We ran HSE06 on LaY4 (Cmmm) and found that its calculated band gap is 0.00 eV.

We ran N12 on Tl4SrBaTe4 (P2/m) and found that its calculated band gap is 1.14 eV.

When Zn2SnPb2Se5 (I4mm) is calculated with TPSS (remark: doubtful: the gap is so narrow that the bands may be crossed or inverted), the calculated band gap is 0.12 eV.

When Sn4HfS4Se6 (P3m1) ((0001) plane strained biaxially by +1%) is calculated with HSE06+D3(BJ), the calculated band gap is 1.32 eV.

When Ga2Te2S3 (C2/m) is calculated with rev-vdW-DF2, the calculated band gap is 0.43 eV.

We ran LDA on Cu2GaAlO4 (P-3m1) (+1.6% biaxial strain in the (0001) plane) and found that its calculated band gap is 1.33 eV. Experiment gives unstrained CuAl0.5Ga0.5O2 (alloy, R-3m) a band gap of 2.84 eV (optical absorption).

We ran HSE06 on FeCs3S4 (I4/mmm) (remark: not the ground state; doubtful: two programs disagree under PBEsol) and found that its calculated band gap is 0.74 eV.

When CuSb (P21/m) (at 4 GPa) is calculated with HSE06, the calculated band gap is 0.00 eV.

We ran mBEEF on MnSe (P6_3/mmc) (parallel spin alignment) (remark: doubtful: it relaxed to a cell whose proportions differ from the given one's by over 8%) and found that its calculated band gap is 0.22 eV. In experiments on MnSe (NaCl type, Fm-3m), the band gap is 2.5 eV.

We ran r²SCAN on Ni5Ir2Fe3 (P3m1) (+3% axial strain along [0001] at fixed cross-section) and found that its calculated band gap is 0.00 eV.

When Ni3PdPtMn5 (Amm2) is calculated with HSE06, the calculated band gap is 0.00 eV.

We ran vdW-DF-cx on cubic PdSe2 (external pressure of 15 GPa) and found that its calculated band gap is 0.00 eV. In the lab, PdSe2 (Pbca) at ambient pressure shows a band gap of 0.4 eV (thermal gap).

We ran vdW-DF2 on Ag3CuLaSi2 (Amm2) ((001) plane strained biaxially by -1.5%) and found that its calculated band gap is 0.00 eV.

When TiAl2O5 (Pnnm) (external pressure of 20 GPa) is calculated with HSE06, the calculated band gap is 5.72 eV.

When Al4Ti3 (I4/mmm) is calculated with LAK, the calculated band gap is 0.00 eV.

We ran HSE06 on Au2SrGeO4 (I222) and found that its calculated band gap is 1.45 eV.

When AuSrAs (P-6m2) ((0001) plane strained biaxially by -2.4%) is calculated with HSE06, the calculated band gap is 0.00 eV.

When Cr2VTiN4 (Pmm2) (external pressure of 1.5 GPa) is calculated with mBEEF (remark: doubtful), the calculated band gap is 0.00 eV.

We ran PBEsol on Ba2Mg3Sb2O2 (I4/mmm) and found that its calculated band gap is 0.86 eV.

We ran GW (G0W0 from r²SCAN) on ordered Ga0.25Al0.75P (Pmm2) ((100) plane strained biaxially by +1.5%) and found that its calculated band gap is 2.39 eV.

When BaMoWO6 (P-31c) is calculated with PBEsol, the calculated band gap is 0.00 eV.

When Bi4HgZnRb4Cs4 (C2/m) (external pressure of 1 GPa) is calculated with DD-RSH-CAM, the calculated band gap is 1.48 eV.

We ran DD-PBE0 on ZrS2O8 (C2/m) and found that its calculated band gap is 6.59 eV.

When CaK2Br4 (I4/mmm) is calculated with HSE06, the calculated band gap is 5.11 eV.

When Zn2In5Cd (I4/mmm) is calculated with r²SCAN, the calculated band gap is 0.00 eV.

When C6H8N2O2Te (P2_1/c) is calculated with LDA, the calculated band gap is 1.39 eV.

We ran HSE06 on SiC (P63/mmc) and found that its calculated band gap is 1.67 eV. Experimentally, SiC (4H, P63mc) has a band gap of 3.26 eV (300 K).

When TiGeSe4O12 (P-1) is calculated with HSE06, the calculated band gap is 4.45 eV.

When Cd6S2SeTe3 (P3m1) (uniaxial strain ε = +1% along [0001]) is calculated with HSE06, the calculated band gap is 0.91 eV.

We ran HSE06 on SnSrCs2GeSe4 (Cm) and found that its calculated band gap is 1.38 eV.

When C12H4N4S3 (Pna2_1) is calculated with r²SCAN+rVV10, the calculated band gap is 1.39 eV.

When Al5Cu (P-3m1) is calculated with WC, the calculated band gap is 0.00 eV.